First-principles data

BVS4 (I-4), (100) surface, 5.1 Å film by GGA-PBE => ionization energy 5.87 eV
diamond cubic silicon, (110) facet, H-terminated 3.8 Å slab by optB88-vdW => ionization energy 5.35 eV
Sb2 Se1 Te2 (R3m), 2D form, 3-layer stack by HSEsol (remark: doubtful) => ionization energy 5.59 eV
Ge1 Sc2 Se1 Te3 (Imm2), (100) facet, d_slab = 14.3 Å by GGA-PBEsol => ionization energy 4.69 eV
Pt3 S1 Se5, P substitutional on S (P_S) in a sheet, 1 in every 4 substituted by HSEsol (remark: doubtful) => ionization energy 6.09 eV
Ga2AlAs3 (gallium aluminum arsenide) (Imm2), (010) facet, d_slab = 12.1 Å by GGA-PBEsol => ionization energy 5.12 eV
Bi1 Sb1 Se3 (R3m), 2D form, 3-layer stack by r2SCAN+D4 (remark: doubtful) => ionization energy 5.51 eV
aluminum oxide (R3m), (11-20) facet, d_slab = 7.5 Å by GGA-PBEsol => ionization energy 6.72 eV
In2AlGaP4 (Cm), (010) surface, 8.1 Å film by PBE0@PBE => ionization energy 6.18 eV
Al1 As2 In2 P1 (Cm), (010) facet, d_slab = 6.2 Å by DFT-LDA => ionization energy 5.38 eV
ordered Hg0.5Zn0.5S (P3m1), (11-20) facet, d_slab = 3.9 Å by GGA-PBEsol => ionization energy 6.07 eV
Mg2 N4 Si1 Sn1 (I-4), (100) facet, d_slab = 11.8 Å by HSE06@PBE => ionization energy 5.84 eV
Al2 As5 B3 (C2), (100) facet, d_slab = 8.2 Å by r²SCAN => ionization energy 4.78 eV
CdHg2Zn2Te5 (cadmium mercury zinc telluride) (Cm), (010) facet, d_slab = 8.8 Å by DFT-LDA => ionization energy 5.21 eV
α-cristobalite-like carbon dioxide (P41212), (100) facet, d_slab = 9.9 Å by r²SCAN => ionization energy 8.64 eV
wurtzite zinc(II) oxide (P63mc), (10-10) facet, d_slab = 8.4 Å by PBE+D4 => ionization energy 5.85 eV; vs measured: ionisation energy 8 eV ((10-10) face)
SnSiO4 (Pmn21), (100) surface, 7.4 Å film by GGA-PBEsol => ionization energy 6.48 eV
cubic aluminium phosphide, (110) facet, d_slab = 9.6 Å by GGA-PBE => ionization energy 5.70 eV
ordered MgSe0.4Te0.6 (C2/m), (100) facet, d_slab = 4.6 Å by PBEsol+D3 => ionization energy 5.38 eV
ScGa2Al3N6 (scandium gallium aluminum nitride) (C2/m), (010) facet, d_slab = 8.9 Å by GGA-PBE => ionization energy 4.93 eV
Sn3GeS2Se6, sheet by PBEsol+D3 (remark: doubtful) => ionization energy 5.77 eV
Mo2S3Se (P21/m), sheet, 2 layers by PBE+D3(BJ) => ionization energy 5.66 eV
alpha-HGaO2, (010) facet, d_slab = 4.5 Å by GGA-PBEsol => ionization energy 8.44 eV
cinnabar cadmium telluride (P3121), (10-10) facet, d_slab = 17.0 Å by r²SCAN => ionization energy 5.03 eV; vs measured: CdTe (F-43m): ionisation energy 5.72 eV